Calculated properties

We ran DFT-PBE on HfZrO4 (Pmmn) (+1.6% uniaxial strain along [001]) and found that its cell parameter a is 3.600 Å, its b-axis lattice constant is 3.600 Å, its c lattice constant is 10.68 Å, its ρ is 8.008 g cm⁻³, its average nearest-neighbour interatomic distance is 2.065 Å and its shortest bond length from Zr to its first coordination sphere is 2.070 Å.
In the lab, YZn (Pm-3m) shows a Debye temperature of 307 K (from the elastic constants, on a single crystal). In the lab, unstrained YZn (Pm-3m) shows a C44 of 47.3 GPa (single crystal, single-crystal measurement). We ran DFT-PBEsol on cubic YZn (Pm-3m) (lattice parameters set to YCu values) and found that its elastic stiffness constant C44 is 57.30 GPa, its polycrystalline Poisson's ratio ν (Hill average) is 0.308, its longitudinal wave velocity of the polycrystalline aggregate is 4.723 km/s, its transverse sound velocity v_t of the polycrystalline aggregate is 2.489 km/s and its θ_D from the mean sound velocity is 304.4 K.
We ran DFT (r2SCAN) on tetragonal ErCoAgB2 (I-4m2) and found that its density of electronic states g(E) within roughly 0.2 eV on either side of the Fermi level is 1.437 states/eV per atom, its spin polarization near the Fermi level is -64.96 % and its largest atomic spin magnetic moment is 2.752 μB.
When unstrained CdTe (F-43m) is measured, the volume is 34.01 Å³/atom (diffraction). We ran DFT-PBE on wurtzite CdTe (P63mc) (ε_biax = -3% in the (0001) plane) and found that its volume per atom is 34.9 Å³/atom.
We ran MEAM (force field) on orthorhombic CoFe (Pmm2) (ε_biax = -1% in the (001) plane) and found that its strain energy is 2.938 meV atom⁻¹ and its mean in-plane stress σ_∥ (positive = tensile) is -4.194 GPa.
When millerite (NiS) (R3m) (-2% biaxial strain in the (0001) plane) is calculated with PET-MAD-S 1.6 (machine-learned potential), the strain energy is 7.426 meV atom⁻¹ and the mean in-plane stress σ_∥ (positive = tensile) is -4.612 GPa.
When Sc2CuO3S (P-6m2) is calculated with DFT (r2SCAN), the density of electronic states g(E) within roughly 0.2 eV on either side of the Fermi level is 0.308 states/eV per atom.
When rhombohedral Si2CGe (R3m) (ε_biax = +4.5% in the (0001) plane, all other strains zero) is calculated with GFN1-xTB (tight binding), the density of electronic states g(E) within roughly 0.2 eV on either side of the Fermi level is 0.124 states/eV per atom, the strain energy is 43.17 meV atom⁻¹ and the mean in-plane stress σ_∥ (positive = tensile) is 8.459 GPa.
We ran PBE+U on rhombohedral ScZn3CrO6 (R3m) and found that its ΔH_f is -2.32 eV atom⁻¹.
When monoclinic Co5Pd3 (Pm) (ε_biax = +1% in the (100) plane, all other strains zero) is calculated with DFT-PBEsol, the magnetic moment is 1.21 μB/atom.
When monoclinic Mo2SbS2 (P21/m) is calculated with DFT-PBEsol, the shortest bond length from S to its first coordination sphere is 2.343 Å and the longest center-to-vertex distance in the S coordination polyhedron is 2.549 Å.
We ran rev-vdW-DF2 on trigonal ordered In0.5Ga0.5Se (P3m1) and found that its ΔH_f is -0.53 eV atom⁻¹.
When trigonal MnFe2 (P-3m1) (ε_biax = +0.75% in the (10-10) plane) is calculated with DFT-PBEsol, the magnetic moment is 1.74 μB/atom.
We ran DFT (LDA) on orthorhombic ordered Zr0.25Hf0.75O2 (Cmmm) (shear strain of +1.8% between the [001] and [100] directions) and found that its hole effective mass m_h* harmonically averaged over directions is 2.268 m0.
We ran DFT (r2SCAN) on orthorhombic Sn3Sb (Pmmm) (remark: doubtful) and found that its mean carrier speed at the Fermi energy is 9.565 10⁵ m/s.
We ran DFT-PBEsol on a 2D slab of GeSe and found that its calculated band gap E_g is 0.88 eV.